Computed values

crystal	space group	functional	remark	result	experiment
La2I	P-3m1, #164	PBEsol	the magnetic order is undecided	net magnetic moment μ 0.17 μB per atom	-
BaPd2P4	I4/mmm, #139	r2SCAN+rVV10	-	mass density 5.70 g/cm3; formation energy with respect to competing phases 7 meV atom⁻¹; E_coh 4.38 eV per atom; DOS(E_F) 0.24 per eV per atom	-
TeO2	P21/c	r2SCAN+rVV10	-	frequency of the lowest-lying optical mode 33 cm^-1; maximum zone-center phonon frequency with LO-TO splitting 785 cm^-1; total bandwidth of hyperbolic dispersion 417 cm^-1	-
TaNbCCl2	P3m1, #156	r2SCAN+rVV10	-	formation energy from the elements -1.20 eV per atom	-
Sr2Mg3PdZn4	Pmm2, #25	PBEsol	-	atomic volume 21.9 Å³/atom	-
MgNb2O6	R3	r2SCAN	-	ω_max(Γ) without LO-TO splitting 907 cm^-1; wavenumber of the most intense Raman band in the 120–400 cm⁻¹ region 177 cm^-1; dS/dΩ of the strongest Raman line within 120–400 cm⁻¹ 825.9 10⁻⁹ per cm and steradian; combined scattering efficiency of all Raman peaks from 120 to 400 cm⁻¹ (longitudinal optical phonons omitted) 3132.6 10⁻⁹ per cm and steradian; Raman area ratio A_peak/A_total (strongest peak within 120–400 cm⁻¹ over full spectrum) 16 %	MgNb2O6 (Pbcn): highest zone-centre phonon = 906.8 cm⁻¹ (powder, doped, Raman)
Li2AuIn2	I41/amd, #141	r2SCAN	-	formation energy from the elements -0.41 eV per atom	-
Zr3In4	P4/mbm, #127	r2SCAN	-	charge-current spin polarization P_j (majority spin positive) 0.0 %; smallest principal plasma frequency 2.28 eV; highest Drude plasma frequency along any direction 2.39 eV; bulk resistivity times mean free path, ρ_0λ 25.3 10⁻¹⁶ Ω m²; ρ × λ (best axis) 24.7 10⁻¹⁶ Ω m²; ρλ along the worst axis 26.6 10⁻¹⁶ Ω m²	-
YTiGeH	I4/mmm, #139	r2SCAN	-	mass density 5.44 g/cm3; formation energy with respect to competing phases 14 meV atom⁻¹; E_coh 4.57 eV per atom; DOS(E_F) 0.24 per eV per atom	-
Zn2Al3Sb3Se2	Imm2	HSE06	-	calculated minimum vertical gap between the valence and conduction bands 1.61 eV	-
Cu3PS4	I-42m	r2SCAN	-	total (electronic + ionic) dielectric constant 10.7	-
Cs2YAcS4	P2/m, #10	PBEsol, of the electrons alone	-	RI 2.223; linear birefringence 0.170	-
Ra2PbF6	Imm2, #44	HSE06	-	total (electronic + ionic) dielectric constant 15.6	-
Sr3OI3Cl	P-1, #2	r2SCAN	-	mass density 4.26 g/cm3; formation energy with respect to competing phases 30 meV atom⁻¹; E_coh 4.05 eV per atom	-
LaCuSi	P63/mmc, #194	r2SCAN	-	mass density 5.93 g/cm3; formation energy with respect to competing phases -41 meV atom⁻¹; E_coh 4.83 eV per atom; DOS(E_F) 0.29 per eV per atom	-
titanium oxyfluoride	P4/mmm, #123	r2SCAN	-	ε_∞ 4.13; frequency of the lowest-lying optical mode -364 cm^-1; maximum zone-center phonon frequency with LO-TO splitting 985 cm^-1; maximum refractive index n over all polarization directions 2.61; largest principal value of Z*(Ti) 11.30 e	-